Calculated properties

HSE03 gives the Vac_{O}^0 defect (site 3 of 4) in orthorhombic GeO8Ti2V (Cmm2) (24-atom cell) (remark: doubtful) a theoretical largest gap near E_F of 1.265 eV.
PBE0@PBE predicts that the (010) monoclinic Pb2S2SeSn surface (Cm) (6.4 Å film) has a theoretical bandgap of 1.7 eV.
GGA-PBE predicts that the (11-20) surface of GaBSb2 (R3m) (4.0 Å film) has an ionization potential of 5.0 eV.
LDA gives a nanosheet of monoclinic C2FeN2Te2 (C2/m) (1 layer) an ionization potential of 4.4 eV.
GGA-PBEsol predicts that the (11-20) surface of CdGeN2 (P3m1) (4.9 Å film) has a theoretical lowest direct band-gap energy E_dir of 0.296 eV.
HSE06@PBE predicts that the (001) rock-salt barium monoselenide surface (13.1 Å film) has a theoretical lowest direct band-gap energy E_dir of 2.721 eV. Measurements on bulk BaSe (NaCl structure, Fm-3m) find a smallest direct gap of 3.66 eV (2 K, at X).
PBE+D3 gives Bi4ZnCdS8 (I-4) a volume of 26 Å^3/atom.
PBEsol+D3 predicts that a neutral O interstitial in zinc-blende GaP (F-43m) (32-atom cell, Ga-rich) (remark: doubtful: it includes the strain energy of another functional's geometry) has a defect formation enthalpy ΔH_f of -1.1 eV.
PBE+D3(BJ) predicts that a neutral Te vacancy in wurtzite MgTe (P63mc) (36-atom cell) has a theoretical largest gap near E_F of 1.579 eV and a theoretical electronic gap between occupied and empty levels of 1.579 eV. In the lab, undoped MgTe (β, wurtzite, P63mc) shows a band gap of 3.49 eV (direct).
r2SCAN+rVV10 gives the (010) orthorhombic N2TiZr surface (Pmmn) (8.8 Å film) a vacuum work function of 2.3 eV.
PBEsol+D3(BJ) predicts that orthorhombic O2Rb2Sn (P2_12_12_1) has a theoretical bandgap of 2.2 eV.
r²SCAN gives the Nb_{Ti} defect (site 2 of 2) in orthorhombic CHfN2Ti2 (Imm2) (1 in 10) a substitution energy E_sub of 1.2 eV.
GGA-PBE gives the V_{C}^0 defect (next to 3 Ta and 1 W) in trigonal C4Si2TaW (P3m1) (32-atom cell) a DOS within ~0.4 eV of E_F of 0.321 states/eV per atom.
r2SCAN+D3(BJ) predicts that a nanosheet of orthorhombic argentic fluoride (2 layers) has a vacuum work function of 7.1 eV.
LDA gives orthorhombic MoS4Zr (Pmmn) a DOS within ~0.4 eV of E_F of 0.580 states/eV per atom.
GGA-PBEsol predicts that the Mo_{Ta} defect in rhombohedral Li2NbO6Ta (R3) (1 in 4) has a substitution energy E_sub of 3.8 eV.
PET-MAD-S 1.6+D3(BJ) (machine-learned potential) predicts that rhombohedral Ca2HfS6Zr (R3) has a bulk elastic modulus of 74 GPa.
HSE predicts that trigonal Ag2Cr3S2Se4Te (P3) has a net magnetization of 0.3 Bohr magnetons per atom.
PET-OMAD-S (machine-learned potential) predicts that the V_{Sb}^0 defect (site 2 of 2) in trigonal AsIn3Sb2 (P3m1) (24-atom cell, from the pure elements) has a defect formation enthalpy ΔH_f of 2.1 eV.
SevenNet-0 (machine-learned potential) gives cubic BiNb6Sb (Pm-3) a volume of 19 Å^3/atom.
PET-OMat-S (machine-learned potential) predicts that NiFePdCo (P31m) has a bulk elastic modulus of 82 GPa.
GGA-PBEsol gives B1 yttrium monoantimonide a formation energy from the elements of -1.2 eV atom⁻¹. When it is measured, the formation enthalpy is -249.3 kJ/mol (powder, high-temperature direct synthesis calorimetry).
GGA-PBE predicts that rhombohedral HfNiO3 (R-3) has an electron band mass of 2.53 m0.
WC predicts that a neutral Li interstitial in GeSi5 (P3m1) (24-atom cell, Ge-rich) (remark: doubtful: it includes the strain energy of another functional's geometry) has a defect formation enthalpy ΔH_f of 0.3 eV.
r²SCAN gives Ge substituting for Al in AlN (F-43m) (1 in 27) (remark: doubtful) a total magnetic moment per cell of 0.332 μ_B and a largest on-site spin moment of 0.002 μ_B.
GGA-PBE gives the (001) surface of GeSiO4 (C2) (12.7 Å film) an electron affinity (EA) of 5.3 eV.
PBE+D3(BJ) predicts that a nanosheet of trigonal Hf3S4Se4Zr (P3m1) (1 layer) has an ionization potential of 5.7 eV.
PW91 gives a sheet of In2TeSe (R3m) (1 layer) an electron band mass of 0.17 m0.
GGA-PBEsol gives trigonal Cu2P2Zr (P-3m1) an a-axis lattice constant of 3.772 Å, a c lattice constant of 6.082 Å, a density ρ of 6.210 g/cm^3, a mean nearest-neighbour distance of 2.349 Å and a minimum distance between any two atoms of 2.270 Å.
r2SCAN+D3(BJ)-ATM predicts that a sheet of Sn4Se5S3 (Cm) (3 layers) has a cleaving energy of 0.3 J m-2.
GGA-PBEsol predicts that ScRh3B (R-3m) has an a-axis lattice constant of 5.758 Å and a c lattice constant of 7.054 Å.
GGA-PBEsol predicts that the (100) orthorhombic Al2LaO6Sc surface (Imm2) (5.3 Å film) (remark: doubtful: the cells may differ in a second way, such as a distortion that only some of them made, so their differences needn't come from the stated change) has a theoretical lowest direct band-gap energy E_dir of 3.169 eV.